| Compound | Space group | Case | Functional | Remark | Result | lab value |
|---|---|---|---|---|---|---|
| Au4AgIn | C2/m | - | MACE-MPA-0 (machine-learned potential) | without LO-TO splitting | highest zone-center phonon frequency 136 cm⁻¹ | - |
| rhombohedral VMo2N3 | R32 | - | PET-MAD-S 1.6 (machine-learned potential) | - | lowest optical phonon at the zone centre (negative if imaginary) 219.6 cm⁻¹ | - |
| cubic Ag4Br3I | Pm-3m | - | PET-OMAD-S (machine-learned potential) | - | highest zone-centre vibration of the computed cell 132.9 cm⁻¹ | - |
| monoclinic YSi | P21/m | - | r2SCAN | - | lattice constant a 4.286 Å; lattice constant b 3.839 Å; lattice constant c 5.697 Å; density 4.473 g/cm³; mean distance to the nearest neighbour 2.727 Å; mean distance from Y to its 7 nearest neighbours 3.012 Å | YSi (Bf, Cmcm): density = 4.5 g/cm³ |
| orthorhombic In4AlAs2Bi3 | Imm2 | - | PET-OMAD-S (machine-learned potential) | - | bulk modulus 43 GPa | - |
| orthorhombic HfTiSi2O8 | C222 | -2.25% uniaxial strain along [010], other dimensions held | HSE06 | - | calculated band gap 4.07 eV | - |
| hexagonal SrPdAu4 | P-6m2 | - | r2SCAN | - | resistivity at 300 K 13.2 μΩ cm | - |
| MgCd5S2Te4 | P3m1 | at 1.5 GPa | PET-OMAD-S (machine-learned potential) | - | lowest optical phonon at the zone centre (negative if imaginary) 18.71 cm⁻¹ | - |
| cubic Fe3Si | Fm-3m | -0.8% uniaxial strain along [001] | PBEsol | - | density of states within about 0.2 eV of the Fermi level 0.902 states/eV per atom; mean Fermi velocity 2.061 10⁵ m/s; spin polarisation near the Fermi level 13.37 %; largest spin moment on one atom 2.483 μB; energy relative to the unstrained cell 0.404 meV/atom; uniaxial stress, positive in tension -1.420 GPa | unstrained Fe3Si (Cu2MnAl type, Fm-3m): ordered moment = 2.15 μB (for Fe, Fe II site) |
| orthorhombic In3AlAs2Sb2 | Pmm2 | +1% uniaxial strain along [010] | PET-OMAD-S (machine-learned potential) | - | lowest optical phonon at the zone centre (negative if imaginary) 35.41 cm⁻¹ | - |
| orthorhombic CaPd2AsP3 | Imm2 | - | r2SCAN | - | density 5.032 g/cm³; mean distance to the nearest neighbour 2.377 Å; lattice constant a 5.459 Å; lattice constant b 7.062 Å; lattice constant c 7.203 Å; mean distance from P to its 4 nearest neighbours 2.298 Å | - |
| ScGaAlN3 | Imm2 | - | LDA | - | calculated smallest direct gap 1.947 eV | - |
| rhombohedral SrLaPSe | R3m | +1.6% biaxial strain in the (0001) plane | TASK | - | calculated band gap 2.13 eV | - |
| rhombohedral RuCo2Ni2 | R-3m | -0.8% biaxial strain in the (0001) plane | r2SCAN | - | lowest optical phonon at the zone centre (negative if imaginary) 81.98 cm⁻¹ | - |
| tetragonal Bi2O2Se | I4/mmm | - | PET-OMAD-S (machine-learned potential) | - | volume 18.2 Å³ per atom | volume = 18.49 Å³/atom (diffraction) |
| orthorhombic Mg2HgZnTe4 | Pmm2 | - | r²SCAN+rVV10 | - | formation energy -0.67 eV per atom | - |
| tetragonal TiSiO4 | I41/a | - | r²SCAN+rVV10+SOC | - | calculated smallest direct gap 2.950 eV | - |
| AlPOTeSe2 | P1 | - | r2SCAN | - | lowest optical phonon at the zone centre (negative if imaginary) 44.68 cm⁻¹; mean electronic relative permittivity 5.455; long-wavelength refractive index (mean over directions) 2.336 | - |
| trigonal Pt3Au2Cu | P-3m1 | -1.5% uniaxial strain along [1-100] | LDA | - | density of states within about 0.2 eV of the Fermi level 0.543 states/eV per atom | - |
| orthorhombic Li3Cl2At | Imm2 | +2.4% biaxial strain in the (001) plane | PET-MAD-S 1.6 (machine-learned potential) | - | volume 25.0 Å³ per atom | - |
| rhombohedral Hg3Zn2Se5 | R3m | - | Stillinger-Weber (force field) | - | lowest optical phonon at the zone centre (negative if imaginary) 27.43 cm⁻¹ | - |
| tetragonal Ba2Sc2P2C | I4/mmm | - | r2SCAN | without LO-TO splitting | highest zone-center phonon frequency 430 cm⁻¹ | - |
| tetragonal Sr2SSe | P4/mmm | - | PBEsol | - | volume 28.2 Å³ per atom | - |
| orthorhombic Ba2Ta2O7 | Imma | - | r2SCAN | - | volume 14.8 Å³ per atom | - |